First-principles data

With r2SCAN, we obtain for Ir12Hf3Sc (space group P4/mmm) a theoretical VBM–CBM gap of 0.00 eV. Calculations on Y9La10S27 (space group C2/m) with r2SCAN yield a theoretical VBM–CBM gap of 0.00 eV. With r2SCAN, we obtain for Zn5Cu2Sr (space group Immm) a theoretical VBM–CBM gap of 0.00 eV. With r2SCAN, we obtain for TaTi3N2 (space group Cmcm) a theoretical VBM–CBM gap of 0.00 eV. With HSE06, we obtain for VSn2BaF8 (space group P-1) a theoretical VBM–CBM gap of 1.99 eV. With HSE06, we obtain for Rh2Ba6PBr3 (space group C2/m) a theoretical VBM–CBM gap of 1.20 eV. With HSE06, we obtain for MnV2O10P2 (space group P2_1/c) a theoretical VBM–CBM gap of 3.11 eV. With HSE06, we obtain for Zn3B2O6 (space group P-1) a theoretical VBM–CBM gap of 4.85 eV. In the lab, TaSe2 (P63/mmc) shows a band gap of 0 eV (a metal, no gap). With HSE06, we obtain for 4Hc-TaSe2 (space group P6_3mc) a theoretical VBM–CBM gap of 0.00 eV. With HSE06, we obtain for YLi2AtO6 (space group R-3) a theoretical VBM–CBM gap of 3.03 eV. Calculations on CrNaPo2 (space group P-3m1) with HSE06 yield a theoretical VBM–CBM gap of 0.00 eV. Measurements on PtMo3 (Pm-3n) find a band gap of 0 eV (A15, a metal, no gap). Calculations on Cr3Si-type PtMo3 with r2SCAN yield a theoretical VBM–CBM gap of 0.00 eV. With HSE06, we obtain for Cu2SrS2 (space group Pnma) a theoretical VBM–CBM gap of 1.98 eV. With r²SCAN+rVV10, we obtain for C5H11KO8S (space group P2_1) a theoretical VBM–CBM gap of 5.90 eV. Calculations on ordered Rb0.5K1.5CuP (space group Pm) with HSE06 yield a theoretical VBM–CBM gap of 1.86 eV. Calculations on PbKSbBr6 (space group P-31c) with HSE06 yield a theoretical VBM–CBM gap of 3.44 eV. Calculations on MoLiFr2I6 (space group Fm-3m) with HSE06 yield a theoretical VBM–CBM gap of 2.43 eV. In experiments on CuTeSe (phase not stated), the band gap is 0 eV (a metal, no gap). With HSE06, we obtain for CuTeSe (space group P2_13) a theoretical VBM–CBM gap of 0.00 eV. Calculations on RuFeVTi (space group P4mm) with r2SCAN yield a theoretical VBM–CBM gap of 0.00 eV. With HSE06, we obtain for Zr5MnN6 (space group C2/m) a theoretical VBM–CBM gap of 0.00 eV. With r2SCAN, we obtain for Al4Cu7Mn (space group P-1) a theoretical VBM–CBM gap of 0.00 eV. With HSE06, we obtain for Cu2CsI3 (space group Cmcm) a theoretical VBM–CBM gap of 3.24 eV. With HSE06, we obtain for SnBiAcO6 (space group P-31c) a theoretical VBM–CBM gap of 3.41 eV. With HSE06, we obtain for UNiCsTe3 (space group Cmcm) a theoretical VBM–CBM gap of 1.23 eV. With r2SCAN, we obtain for Sn7Ir5 (space group I4mm) a theoretical VBM–CBM gap of 0.00 eV. Calculations on ScTaFe2 (space group P4/mmm) with r2SCAN yield a theoretical VBM–CBM gap of 0.00 eV. With HSE06, we obtain for KBa2AcS4 (space group P2/m) a theoretical VBM–CBM gap of 2.53 eV. With r²SCAN+U+rVV10, we obtain for NiRb2I5 (space group I4mm) a theoretical VBM–CBM gap of 0.00 eV. Calculations on Zn3PtSr2Ge4 (space group P-4m2) with r2SCAN yield a theoretical VBM–CBM gap of 0.00 eV. With HSE06, we obtain for TiZnAc2O6 (space group P4mm) a theoretical VBM–CBM gap of 3.63 eV. Calculations on quadruple perovskite TmCu3Fe4O12 (space group Im-3) with r²SCAN+U (remark: 4f levels left out) yield a theoretical VBM–CBM gap of 0.93 eV. Calculations on Mg2Ga5 (space group C2/m) with r2SCAN yield a theoretical VBM–CBM gap of 0.00 eV.